Task: estimate the LDA result for SnCSi<sub>6</sub> (#111) (uniaxially strained by +0.75% along [001]).
Answer: volume 18.4 Å³ per atom

Task: estimate the PBEsol result for B2 LuIr (+1% equibiaxial strain in (001)).
Answer: volume 18.4 Å³ per atom
In experiments on unstrained LuIr (Pm-3m), the volume is 18.50 Å³/atom (diffraction).

Task: estimate the PBE result for Ta<sub>2</sub>NbCN<sub>2</sub> (#6) (+1.5% equibiaxial strain in (100)).
Answer: volume 12.0 Å³ per atom

Q: What does MACE-MPA-0+D3(BJ) (machine-learned potential) give for Pb<sub>2</sub>HfTiO<sub>6</sub> (#123)?
A: The volume is 13.3 Å³ per atom.

Task: estimate the SevenNet-l3i5 (machine-learned potential) result for OsSbS (#14) (uniaxially strained by +4.5% along [100]).
Answer: volume 19.3 Å³ per atom

Task: estimate the PBE result for HgSn<sub>4</sub>S<sub>5</sub> (#139).
Answer: volume 24.8 Å³ per atom

Q: What does PBE give for ScAu<sub>2</sub> (#139)?
A: The volume is 18.7 Å³ per atom.

Q: What does AM05 give for K (Im-3m)?
A: The volume is 74.1 Å³ per atom.
In experiments on it, the volume is 71.77 Å³/atom (66 K, diffraction).

Q: What does r2SCAN give for TaTi<sub>3</sub>Si<sub>4</sub> (#47) (under an applied pressure of 4.5 GPa)?
A: The volume is 14.3 Å³ per atom.

Task: estimate the r2SCAN result for Zr<sub>4</sub>WSi<sub>5</sub> (#166) (under an applied pressure of 2 GPa).
Answer: volume 18.5 Å³ per atom

Task: estimate the PBE result for RuCoPdNi (Pmmm) (+1.5% biaxial strain in the (001) plane).
Answer: volume 13.2 Å³ per atom

Task: estimate the MACE-MPA-0 (machine-learned potential) result for Ni<sub>4</sub>AgAuSn<sub>2</sub> (#123) (-0.75% equibiaxial strain in (001)).
Answer: volume 14.7 Å³ per atom

Task: estimate the MACE-MPA-0 (machine-learned potential) result for Sn<sub>5</sub>S<sub>4</sub>Se (#71).
Answer: volume 25.7 Å³ per atom

Q: What does rVV10 give for GeGa<sub>3</sub>SbS<sub>7</sub> (#156)?
A: The volume is 20.8 Å³ per atom.

Q: What does PBE give for La<sub>4</sub>Ni<sub>3</sub>Sn<sub>8</sub> (#25)?
A: The volume is 25.1 Å³ per atom.

Task: estimate the SevenNet-0 (machine-learned potential) result for Ni<sub>3</sub>Cd<sub>3</sub>AlAs (#25).
Answer: volume 16.0 Å³ per atom